{"compound": "karrooite (magnesium dititanate)", "system": "silver-on-magnesium substitution, site fraction 1/6", "method": "HSE06", "computed energy gap between occupied and unoccupied states [eV]": 2.164, "total spin moment per cell [μB]": 1, "maximum spin magnetic moment on a single atom [μB]": 0.527}
{"compound": "(110)-oriented orthorhombic cobalt(II) chromate surface", "space_group": "Cmcm, orthorhombic", "system": "13.4 Å thick", "method": "r2SCAN", "remark": "doubtful: the cell isn't fully relaxed", "net magnetization [μ_B/atom]": 0.61}
{"compound": "cubic Sc₆Si₂C", "space_group": "Fm3̄m, cubic", "method": "PET-MAD-S 1.6 (machine-learned potential)", "remark": "without LO-TO splitting", "highest optical phonon frequency at Γ [cm⁻¹]": 583}
{"compound": "Pd6Ga8Al", "space_group": "R-3", "system": "(0001) surface, 10.3 Å film", "method": "HSE06", "remark": "doubtful", "density of electronic states g(E) within roughly 0.2 eV on either side of the Fermi level [states/eV per atom]": 0.303}
{"compound": "ZrCuGe", "space_group": "P4/nmm", "method": "PET-OMat-S (machine-learned potential)", "formation energy from the elements [eV/atom]": -0.59}
{"compound": "RhNiCu2", "space_group": "C2/m", "system": "(010) surface, 5.1 Å film", "method": "r2SCAN", "density of electronic states g(E) within roughly 0.2 eV on either side of the Fermi level [states/eV per atom]": 0.947, "spin polarisation near the Fermi level [%]": -57.86, "maximum spin magnetic moment on a single atom [μB]": 1.004}
{"compound": "hexagonal CuNiSrSi", "space_group": "P6̄m2, hexagonal", "method": "GAM", "density of electronic states g(E) within roughly 0.2 eV on either side of the Fermi level [states/eV per atom]": 0.493}
{"compound": "rhombohedral GaMg₂", "space_group": "R32, rhombohedral", "system": "neutral boron interstitial defect, supercell of 24 atoms", "method": "r2SCAN", "maximum change in position of a host atom [Å]": 0.833}
{"compound": "As5P3", "space_group": "P1", "method": "r2SCAN+D3(BJ)", "shear modulus (VRH average) [GPa]": 20.22, "Young's modulus (Voigt–Reuss–Hill average) [GPa]": 50.38, "mixing energy relative to P and As in the Cmce structure [meV atom⁻¹]": 36.23, "VRH Poisson's ratio": 0.246}
{"compound": "(001)-oriented monoclinic PtIrGe₂ surface", "space_group": "P2₁/m, monoclinic", "system": "12.4 Å thick", "method": "r2SCAN", "surface energy per unit area [J/m2]": 1.59}
{"compound": "AlCo₂Mn", "system": "(110) surface slab, roughly 10 angstroms thick", "method": "HSE06", "computed bandgap [eV]": 0.00}
{"compound": "tetragonal ReMn₃Sr₄Si₄", "space_group": "I4̄2m, tetragonal", "method": "r2SCAN", "volume [Å3/atom]": 25.5}
{"compound": "tetragonal Ir₄Ti₄Zr₅", "space_group": "I4/m, tetragonal", "method": "PBEsol", "bulk elastic modulus [GPa]": 159}
{"compound": "TmAu2", "space_group": "I4/mmm", "method": "PBEsol", "volume [Å3/atom]": 20.1, "measured": "volume 19.69 Å³/atom (diffraction)"}
{"compound": "(010)-oriented monoclinic Sn₅SrTe₆ surface", "space_group": "C2/m, monoclinic", "system": "6.7 Å thick", "method": "HSE06", "remark": "doubtful: it includes the strain energy of another functional's geometry", "surface energy per unit area [J/m2]": 0.48}
{"compound": "NbPdGe", "space_group": "P-62m", "system": "neutral Ge-on-Pd antisite, 27-atom cell", "method": "HSE06", "density of electronic states g(E) within roughly 0.4 eV on either side of the Fermi level [states/eV per atom]": 0.456}